First-principles data

MACE-MPA-0 (machine-learned potential) gives rhombohedral PbSi5C4Ge2 (space group R3) a bulk modulus B_0 of 97 GPa.
DFT-r2SCAN predicts that GaF3 (space group R-3c) has a bulk modulus B_0 of 49 GPa. Experimentally, it has a bulk modulus of 28 GPa (powder, angle-dispersive X-ray diffraction up to 10 GPa).
PET-OMat-S (machine-learned potential) gives bcc Fe (space group Im-3m) (started as Fmmm) a bulk modulus B_0 of 123 GPa. Experimentally, it has a bulk modulus of 167 GPa (298 K).
DFT-PBEsol predicts that tetragonal CuAl3 (space group P4/mmm) has a bulk modulus B_0 of 99 GPa.